DFT results

DFT-PBEsol predicts that Tl3VSe3S (space group #160) has a computed energy band gap of 1.41 eV.
vdW-DF gives the (001) surface plane of rutile VO2 (7.0 Å thick) a computed energy band gap of 0.00 eV. Measurements on bulk VO2 (monoclinic, P21/c) find a band gap of 0.7 eV (low-temperature semiconducting phase).
DFT (LDA) gives the (0001) surface of beta-Si3N4 (space group P63/m) (5.9 Å film) an EA of 4.19 eV. Measurements on Si3N4 (amorphous) find an electron affinity of 2.1 eV.
HSE06@PBE gives a 2D form of BiSbS3 a computed energy band gap of 1.19 eV.
DFT (LDA) predicts that neutral antisite Sb on the S sublattice (site 1 of 4) in GeSb2S4 (space group #160) (28 atoms per supercell, pure elements as reference) (remark: doubtful: it includes the strain energy of another functional's geometry) has a defect formation energy of 1.18 eV.
DFT-PBEsol gives Cd on the Ga site in Zr3Nb2Ga3 (space group #193) (1/12 substitution) a density of states N(E) averaged over approximately E_F ± 0.4 eV of 0.705 states/eV per atom.
MACE-MPA-0 (machine-learned potential) gives the (11-20) surface plane of In3GaAlAs5 (space group #160) (6.3 Å thick) an E_surf of 0.49 J/m2.
HSE06@PBE gives the (010) surface of SnGeTe2 (space group Cm) (6.4 Å film) a computed energy band gap of 0.88 eV.
MACE-MPA-0+D3(BJ) (machine-learned potential) gives ferroelectric LiTaO3 (space group #161) a volume per atom of 10.6 Å3/atom. When it is measured, the volume is 10.57 Å³/atom (293 K, diffraction).
DFT-PBEsol predicts that the (11-20) surface plane of LiNbO3-type LiOsO3 (space group #161) (5.0 Å thick) has a work function φ of 5.20 eV.
DFT-PBEsol gives Ga on the Al site in MAX-phase Ti2AlN (25% Ga substitution) a density of states N(E) averaged over approximately E_F ± 0.4 eV of 0.435 states/eV per atom.
DFT-r2SCAN gives Ge on the As site in CuPt-type GaAs0.5Sb0.5 (1/7 substitution) a substitution energy of 0.97 eV.
DFT-PBE predicts that the (100) surface of Pt2Si (space group I4/mmm) (9.8 Å film) has a work function φ of 5.17 eV. Measurements on Pt2Si (I4/mmm) find a work function of 5.6 eV.
DFT-r2SCAN predicts that the (110) surface plane of NbFeSb (space group #216) (12.6 Å thick) (remark: doubtful) has a work function φ of 4.11 eV.
DFT-r2SCAN predicts that HfGeO4 (space group I41/a) (remark: doubtful: it includes the strain energy of another functional's geometry) has an E_f of -2.89 eV/atom.
LAK predicts that the (11-20) surface plane of AlBN2 (space group #156) (7.1 Å thick) (remark: doubtful: it includes the strain energy of another functional's geometry) has an E_surf of 1.12 J/m2.